Calculated properties

[HSE06] wurtzite zinc(II) sulfide (P6₃mc, #186), initial structure: wurtzite: computed band gap = 3.5 eV [experiment: band gap = 3.91 eV (2H, 2 K, gap at Gamma)]
[PBEsol] K₂NaAlF₆ (dipotassium sodium aluminum hexafluoride) (Fm-3m, #225), ε_biax = -1% in the (111) plane: computed smallest direct gap = 7.109 eV
[SevenNet-l3i5 (machine-learned potential)] Cr₄S₃Se₃ (R3, #146), +1.6% [0001] uniaxial strain: volume = 19 A^3/atom
[PBE] Ta₃AlC₂ (P6₃/mmc, #194), ε_biax = -2.4% in the (10-10) plane: density of states within about 0.4 eV of the Fermi energy = 0.207 states/eV per atom, E_strain = 23.48 meV/atom, mean in-plane stress (negative in compression) = -12.09 GPa
[HSE06@PBE] Ge₃SnI₈ (P3m1, #156): computed smallest direct gap = 2.232 eV
[PET-OMAD-S (machine-learned potential)] K₂AgLuCl₆ (Fm-3m, #225): volume = 28 A^3/atom
[r2SCAN+rVV10] Ti₃NbSi₂Ge₂ (Pmmm, #47), external pressure of 16 GPa: volume = 14 A^3/atom
[PBEsol+D3(BJ)] argutite (germanium oxide), ε_biax = +0.5% in the (001) plane: volume = 9 A^3/atom [experiment: unstrained GeO2 (P42/mnm): volume = 9.22 Å³/atom (diffraction)]